DFT results

DFT-HSE06 predicts that the Ti3IrO (1 1 0) surface [Cmcm] (11.4 Å film) has a density of states within about 0.4 eV of the Fermi level of 0.472 states/eV per atom.

HSEsol gives the (11-20) surface of KLi2AsBr6 [R-3] (13.4 Å film) a computed band gap of 3.58 eV.

DFT (LDA) predicts that a neutral missing Ga atom (v_{Ga}) in ZrRuCoGa [F-43m] (32-atom cell, from the pure elements) (remark: doubtful: it includes the strain energy of another functional's geometry) has a formation energy of 4.66 eV.

DFT (LDA) predicts that the (001) surface of NbGe [P213] (15.3 Å film) has a density of states within about 0.2 eV of the Fermi level of 0.526 states/eV per atom.

DFT-PBEsol gives a neutral H interstitial in In2NP [P3m1] (32-atom cell, from the pure elements) a formation energy of -0.12 eV.

optPBE-vdW gives a sheet of ZrTi2SnSe8 [P2/m] (1 layer) a cleavage energy of 0.34 J/m².

DFT-r2SCAN predicts that the NaCl-type neptunium monotelluride (1 1 0) surface (8.6 Å film) has a density of states within about 0.2 eV of the Fermi level of 0.720 states/eV per atom and a largest spin moment on one atom of 4.314 μB.

DFT-r2SCAN predicts that TiCoAl2 [P4/mmm] has a density of states within about 0.4 eV of the Fermi level of 0.679 states/eV per atom.

MACE-MPA-0 (machine-learned potential) predicts that a neutral Nb vacancy in Hf2NbAg [P4/mmm] (32-atom cell, from the pure elements) has a formation energy of 1.86 eV.

optPBE-vdW gives Fe substituting for Zn (Fe_{Zn}) in LiNbO3-type zinc metagermanate (1 in 8) (remark: doubtful) a computed widest gap near the Fermi level of 0.892 eV.

DFT-r2SCAN gives Al substituting for Fe (next to 8 Fe) in Fe3Ir [Fm-3m] (1 in 24) a substitution energy of -0.46 eV.

AM05 gives a neutral Se-on-Bi antisite (Se_{Bi}) (site 1 of 2) in Pb7Bi4Se13 [P-1] (48-atom cell) (remark: doubtful) a net spin moment of the cell of 0.001 μB and a largest spin moment on one atom of 0.000 μB.

DFT-r2SCAN gives the BaSr2Mg2In2 (11-20) surface [R-3m] (10.4 Å film) a mean distance to the nearest neighbour of 3.169 Å, a distance between the film's outermost nuclei of 8.401 Å and a shortest distance between two atoms of 2.888 Å.

BEEF-vdW gives the SrAuAs (1 1 0) surface [I41md] (12.4 Å film) a computed band gap of 0.28 eV.

DFT-r2SCAN gives body-centered cubic tantalum a volume of 18.1 Å³ per atom. Measurements on it find a volume of 18.01 Å³/atom (diffraction).

DFT-r2SCAN gives a neutral Ta-on-Ti antisite (Ta_{Ti}) (site 3 of 3) in Ti3Ta4SiC4 [P3m1] (48-atom cell, from the pure elements) a formation energy of 0.71 eV.